Calculated properties

Calculations on monoclinic CsKH<sub>4</sub>N<sub>2</sub> (space group Pm, No. 6) with HSE06 yield a theoretical minimum direct band gap of 3.242 eV. Calculations on tetragonal Ge<sub>2</sub>ClF<sub>5</sub> (space group I4mm, No. 107) with SCAN0 yield a theoretical bandgap energy of 5.48 eV. In the lab, AgGaSe2 (I-42d) shows a band gap of 1.7 eV (optical absorption edge). Calculations on chalcopyrite AgGaSe2 (space group I-42d) with HSE06 yield a theoretical bandgap energy of 1.39 eV. Calculations on CaAuAs (space group P-6m2) (+3% uniaxial strain along [1-100]) with r2SCAN yield a lowest zone-center optical phonon frequency (negative if imaginary) of 34.02 cm-1. Calculations on orthorhombic NbRhCo<sub>2</sub>Ni<sub>2</sub> (space group Imm2, No. 44) with PET-OMat-S (machine-learned potential) yield an isotropic aggregate V<sub>S</sub> of 3.186 km s⁻¹ and a Debye characteristic temperature from elastic data of 457.7 K. Measurements on LaInO3 (Pnma) find a volume of 13.97 Å³/atom (295 K, diffraction). With r2SCAN, we obtain for monoclinic LaInO<sub>3</sub> (space group P2<sub>1</sub>/m, No. 11) a volume of 16.3 A^3/atom. Calculations on CaMn2As2 (space group P-3m1) with HSE06 (remark: not the ground state) yield a ΔH<sub>f</sub> of -0.85 eV/atom. With LDA, we obtain for rhombohedral Sb<sub>2</sub>Se<sub>2</sub>Te (space group R3m, No. 160) (uniaxial strain ε = -2.4% along [1-100]) a strain energy E<sub>s</sub> of 3.365 meV/atom and an axial stress under uniaxial loading (tensile positive) of -1.609 GPa.